According to DFT-PBEsol, antifluorite Na$_2$O has a V/N of 14.2 Å^3/atom. Experimentally, it has a volume of 14.25 Å³/atom (diffraction). At the PBE0 level, MgZn$_2$Se$_2$Te [P3m1, #156] (on the lattice of CdZn2Se2Te) shows a theoretical lowest direct bandgap of 2.469 eV. At the DFT (LDA) level, ScInGaN$_3$ [P3m1, #156] (remark: doubtful: it includes the strain energy of another functional's geometry) shows a formation energy per atom of -1.05 eV per atom. At the DFT (r2SCAN) level, WTaC2 [Imm2] (on the lattice of WMoC2) shows an electronic DOS in a window of about ±0.2 eV centered on the Fermi energy of 0.527 states/eV per atom, a mean Fermi velocity ⟨v$_F$⟩ of 3.601 10⁵ m/s, a directionally averaged bare plasma frequency of 4.692 eV and an orientationally averaged ρλ figure of merit of 9.720 10⁻¹⁶ Ω m².